Computed values

Formula  Space group  Case  experiment  Method  Volume per atom [Å^3/atom]
hexagonal palladium silicide  P6̄2m  uniaxial strain ε = -1.2% along [11̄00]  unstrained Pd2Si (P-62m): volume 13.94 Å³/atom (diffraction)  r²SCAN  14
orthorhombic Cr₂ZrTiN₄  Pmm2  uniaxial strain ε = +1.5% along [010]  -  MACE-MPA-0 (machine-learned potential)  10
tetragonal ordered Ge₀.₅Si₀.₅O₂  I4₁md  -  -  SevenNet-0+D3(BJ) (machine-learned potential)  9
NbP  I41md  -  -  PET-OMAD-S (machine-learned potential)  16